With HISS+SOC, we obtain for La₂Ni₂O₅ (P4₂/m) a calculated band gap of 4.47 eV.

Calculations on a (112̄0) thin film of HgAsP (about 9 Å thick, orientation given in the ordered crystal's axes, with nitrogen in place of the outermost phosphorus) with PBEsol yield a mean distance to the nearest neighbour of 2.329 Å, a height between the outermost atoms of 7.238 Å and a distance from a replaced site to the nearest atom of the rest of the film of 1.737 Å.

With HSE06, we obtain for the (110) surface of KHgTlTe (F-43m) (8.5 Å film) (remark: doubtful: the cells may differ in a second way, such as a distortion that only some of them made, so their differences needn't come from the stated change) a surface energy of 0.14 J/m2.

Calculations on a neutral Pt-on-Sn antisite in Ta₆PtSn (Pm3̄) (32-atom cell, μ_i = μ_i(pure element)) with LAK (remark: doubtful: it includes the strain energy of another functional's geometry) yield a formation energy of -2.56 eV.

With r²SCAN, we obtain for HfTi4C5 (I4/m) a density of states within about 0.4 eV of the Fermi level of 0.137 states/eV per atom.

With r²SCAN, we obtain for a (100)-oriented surface of PdAg₂F₅ (C2/c) (10.0 Å thick) (remark: doubtful: it includes the strain energy of another functional's geometry) a surface energy of 0.24 J/m2.

With r²SCAN+D3(BJ), we obtain for a neutral S-on-Se antisite (site 2 of 3) in ordered TaMoS₂.₅Se₁.₅ (P3m1) (48-atom cell, μ_i = μ_i(pure element)) a formation energy of -0.44 eV.

With r²SCAN, we obtain for a S-on-Se substitution (site 1 of 2) in MgScSe₂ (R3m) (1 out of 14) a density of states within about 0.4 eV of the Fermi level of 0.505 states/eV per atom.

With HSE06+D3(BJ), we obtain for a sheet of WMoS3Se (C2/m) (2 layers) a calculated smallest direct gap of 1.987 eV and a hole mass (harmonic mean over directions) of 1.163 m_e.

Calculations on a Ru-on-Rh substitution in Rh₂AgSn₄ (R3̄m) (1 out of 8) with r²SCAN yield a density of states within about 0.4 eV of the Fermi level of 0.415 states/eV per atom.

With r²SCAN, we obtain for the (001) surface of InGa2AlS6 (C2/c) (12.4 Å film) an electron affinity of 4.69 eV.

With HSE06, we obtain for Ba₂Pd₄Zn₃Ga (P4̄m2) a density of states within about 0.4 eV of the Fermi level of 0.370 states/eV per atom.

With HSE06, we obtain for KHO (P2₁/c) a lattice constant b of 3.957 Å. When it is measured, b = 3.945 Å (77 K, neutron powder diffraction, on the paper's own axes).

With OFR2, we obtain for Hf3Fe2Ni (P4/mmm) a density of states within about 0.4 eV of the Fermi level of 0.750 states/eV per atom.

With HSE06, we obtain for a (100) thin film of Ta₃Mo (around 9 Å thick, {110} surface in the parent cubic setting, substitutional Cr on the outermost Mo sites) a calculated band gap of 0.00 eV.

With r²SCAN, we obtain for the (010) surface of Sr2GeO4 (Fddd) (5.2 Å film) a surface energy of 0.66 J/m2.

With HSE06, we obtain for Cd₄HgZnTe₆ (R3) a lattice constant a of 7.939 Å and a lattice constant c of 22.56 Å.

With HSE06, we obtain for a neutral Ti vacancy (site 5 of 6) in Ti2CN (P3m1) (48-atom cell, from the pure elements) (remark: doubtful: it includes the strain energy of another functional's geometry) a formation energy of 5.48 eV.

With HSE06, we obtain for a (110)-oriented surface of Ru₂PtNiAl₄ (P4/mmm) (8.5 Å thick) a work function of 4.92 eV.

With PBEsol, we obtain for MgLaZnIn (F4̄3m) a longitudinal speed of sound in a polycrystal of 3.885 km/s, a transverse speed of sound in a polycrystal of 2.098 km/s and an elastic Debye temperature of 242.7 K.

With LDA, we obtain for MgHgZn2Se4 (I-4) a calculated band gap of 0.77 eV.

With r²SCAN, we obtain for a (001)-oriented surface of barium triselenide (BaSe₃) (Cmcm) (8.8 Å thick) a surface energy of 0.25 J/m2.

Calculations on a substitutional P atom (site 1 of 2) in carbon (C) (R3̄m) (1 out of 64) with B1WC yield a net spin moment of the cell of 1 μB and a largest spin moment on one atom of 0.093 μB.

With r²SCAN, we obtain for a neutral Br vacancy (site 2 of 2) in Na₂AgSbBr₆ (R3) (30-atom supercell) a mean outward shift of the defect site's first shell of neighbours of 0.073 Å and a largest shift of a host atom of 0.345 Å.

With r²SCAN, we obtain for NpAl4 (Imma) (remark: not the ground state) a net magnetic moment of 0.81 μB/atom.

With r²SCAN+SOC, we obtain for a Re-on-Al substitution in Ti₃AlC (R3̄m) (1 out of 7) a substitution energy of 0.92 eV.

Calculations on Hg substituting for Ga (site 2 of 6) in a sheet of Ga6Te5Se (1 in 18) with HISS (remark: doubtful) yield an electron affinity of 4.96 eV.

With SCAN+rVV10, we obtain for a neutral Hf interstitial in ordered Hf₀.₇₅Zr₀.₂₅O₂ (P4̄2m) (24-atom supercell) a calculated widest gap near the Fermi level of 2.452 eV and a calculated gap between filled and empty levels of 1.411 eV.

Calculations on a (110) thin film of CaLa (around 10 Å thick, {100} surface in the parent cubic setting, substitutional Ba on the outermost Ca sites) with optB88-vdW yield a density of states within about 0.2 eV of the Fermi level of 1.549 states/eV per atom.

Calculations on a (101̄1)-oriented surface of Sc₄Ir₂Pt (R3̄m) (7.7 Å thick) with PBEsol yield a surface energy of 1.80 J/m2.

With PBEsol+U, we obtain for a neutral F vacancy in LiTl₂FeF₆ (Fm3̄m) (40-atom supercell) a net spin moment of the cell of 19 μB and a largest spin moment on one atom of 4.192 μB.

With PBEsol, we obtain for Ru5Ni3 (C2/m) a volume of 12.3 Å³/atom.